Computed values

We ran rev-vdW-DF2 on rammelsbergite (NiAs2) (Pnnm) and found that its density of states within about 0.2 eV of the Fermi level is 0.422 states/eV per atom. When PdCo3GeSi3 (R3) is calculated with r2SCAN, the density of states within about 0.2 eV of the Fermi level is 0.426 states/eV per atom. When CrMn5GaGe (Amm2) is calculated with PBEsol (remark: doubtful), the density of states within about 0.2 eV of the Fermi level is 0.999 states/eV per atom, the spin polarisation near the Fermi level is 27.39 % and the largest spin moment on one atom is 1.558 μB. We ran LDA on CuVSSe (Pmm2) (+1% (001) biaxial strain) and found that its density of states within about 0.2 eV of the Fermi level is 0.439 states/eV per atom, its mean Fermi velocity is 2.549 10⁵ m/s, its spin polarisation near the Fermi level is 99.16 %, its largest spin moment on one atom is 2.210 μB, its energy relative to the unstrained cell is 0.887 meV/atom and its mean in-plane stress, positive in tension is 0.749 GPa. We ran r2SCAN on W2PtNi (Pmmm) (+1.5% (001) biaxial strain) and found that its density of states within about 0.2 eV of the Fermi level is 0.734 states/eV per atom, its mean Fermi velocity is 3.793 10⁵ m/s and its mean in-plane stress, positive in tension is 8.875 GPa. When Cd3Y2Pb3 (P-6m2) is calculated with PBE, the density of states within about 0.2 eV of the Fermi level is 0.463 states/eV per atom. We ran PBE on Sc2Nb2AuCu (Cm) (remark: doubtful: the average over energy may be far from the value at the Fermi level itself, and can even change the other way) and found that its density of states within about 0.2 eV of the Fermi level is 0.637 states/eV per atom. When D023 HfAl3 (I4/mmm) (under 2.5 GPa pressure) is calculated with PBE, the density of states within about 0.2 eV of the Fermi level is 0.284 states/eV per atom. When A15 Nb3Sn (under 6 GPa pressure) is calculated with PBE, the density of states within about 0.2 eV of the Fermi level is 1.408 states/eV per atom. We ran LDA on Ge7C (P3m1) (remark: doubtful) and found that its density of states within about 0.2 eV of the Fermi level is 0.084 states/eV per atom. When GaSbSeTe2 (Imm2) (uniaxial strain ε = +1.5% along [001]) is calculated with PBE+D3 (remark: doubtful), the density of states within about 0.2 eV of the Fermi level is 0.345 states/eV per atom. When alpha-Sn (Fd-3m) (+1% biaxial strain in the (111) plane, other dimensions held) is calculated with LDA, the density of states within about 0.2 eV of the Fermi level is 0.074 states/eV per atom, the energy relative to the unstrained cell is 2.074 meV/atom and the mean in-plane stress, positive in tension is 0.994 GPa. We ran PBE on LaMn2Ge2 (I4/mmm) ([001]–[100] shear strain: +1.12%) and found that its density of states within about 0.2 eV of the Fermi level is 0.665 states/eV per atom, its spin polarisation near the Fermi level is -32.11 %, its largest spin moment on one atom is 2.133 μB, its energy relative to the unstrained cell is 0.541 meV/atom and its shear stress is 0.873 GPa. When unstrained LaMn2Ge2 (ThCr2Si2-type tetragonal, I4/mmm) is measured, the ordered moment is 3.13 μB (for Mn, 28 K, powder neutron diffraction). We ran PBEsol on WGeSi (Cmmm) (+2.4% (001) biaxial strain) and found that its density of states within about 0.2 eV of the Fermi level is 0.241 states/eV per atom. We ran LDA (VWN) on Ti2NbN3 (P-3m1) (+1.5% uniaxial strain along [0001]) and found that its density of states within about 0.2 eV of the Fermi level is 0.452 states/eV per atom. When FeB-type TiSi (uniaxial strain ε = +2% along [001]) is calculated with PBEsol, the density of states within about 0.2 eV of the Fermi level is 0.321 states/eV per atom, the energy relative to the unstrained cell is 5.022 meV/atom and the uniaxial stress, positive in tension is 5.532 GPa. We ran PBEsol on V6Zn2CSe (P4/mmm) (using the Mn6Zn2CSe cell parameters) and found that its density of states within about 0.2 eV of the Fermi level is 1.245 states/eV per atom, its spin polarisation near the Fermi level is 9.51 % and its largest spin moment on one atom is 0.322 μB. We ran PBE on LaFeS3 (Pm-3m) and found that its density of states within about 0.2 eV of the Fermi level is 0.768 states/eV per atom, its spin polarisation near the Fermi level is -69.45 % and its largest spin moment on one atom is 2.360 μB. When SrCaTa2O6 (P4/mmm) (at 8 GPa) is calculated with PBEsol+D3(BJ)-ATM (remark: doubtful), the density of states within about 0.2 eV of the Fermi level is 0.224 states/eV per atom. When Fe2Co (Fmmm) is calculated with optB86b-vdW, the density of states within about 0.2 eV of the Fermi level is 0.782 states/eV per atom, the mean Fermi velocity is 3.536 10⁵ m/s, the spin polarisation near the Fermi level is -35.66 % and the largest spin moment on one atom is 2.469 μB. We ran r²SCAN+rVV10 on ScB3P4 (Imm2) (under 3 GPa pressure) and found that its density of states within about 0.2 eV of the Fermi level is 0.463 states/eV per atom. We ran PBEsol on LiCaZn2 (F-43m) and found that its density of states within about 0.2 eV of the Fermi level is 0.591 states/eV per atom and its mean Fermi velocity is 4.434 10⁵ m/s. When Zr3O (R-3c) is calculated with PBE, the density of states within about 0.2 eV of the Fermi level is 0.443 states/eV per atom. We ran PBEsol on Na3Ag2 (P4/mmm) (at 1 GPa) and found that its density of states within about 0.2 eV of the Fermi level is 0.277 states/eV per atom. When CoPd2Ni (P2/m) is calculated with optB88-vdW, the density of states within about 0.2 eV of the Fermi level is 1.348 states/eV per atom, the mean Fermi velocity is 2.478 10⁵ m/s, the spin polarisation near the Fermi level is -78.23 % and the largest spin moment on one atom is 1.889 μB. When TiIrO4 (Cmmm) (uniaxial strain ε = +1% along [001]) is calculated with LDA, the density of states within about 0.2 eV of the Fermi level is 0.352 states/eV per atom, the energy relative to the unstrained cell is 1.356 meV/atom and the uniaxial stress, positive in tension is 4.176 GPa. We ran LDA on CrVSe4 (Cmmm) (under 5 GPa pressure) and found that its density of states within about 0.2 eV of the Fermi level is 0.846 states/eV per atom, its spin polarisation near the Fermi level is 13.02 % and its largest spin moment on one atom is 1.353 μB. We ran WC on BePbAs2 (R3m) and found that its density of states within about 0.2 eV of the Fermi level is 0.132 states/eV per atom. We ran PBE on Zn3P2 (Pn-3m) and found that its density of states within about 0.2 eV of the Fermi level is 0.124 states/eV per atom. When C54-TiSi2 (-2% (001) biaxial strain) is calculated with WC, the density of states within about 0.2 eV of the Fermi level is 0.353 states/eV per atom. When Ba3Ca3GaBiO2 (P-4m2) is calculated with r2SCAN (remark: doubtful), the density of states within about 0.2 eV of the Fermi level is 0.133 states/eV per atom. We ran LDA on ordered Mg0.5Cd0.5Te (P4/mmm) (uniaxial strain ε = -1.5% along [001]) and found that its density of states within about 0.2 eV of the Fermi level is 0.267 states/eV per atom, its mean Fermi velocity is 4.877 10⁵ m/s, its energy relative to the unstrained cell is 1.630 meV/atom and its uniaxial stress, positive in tension is -1.436 GPa.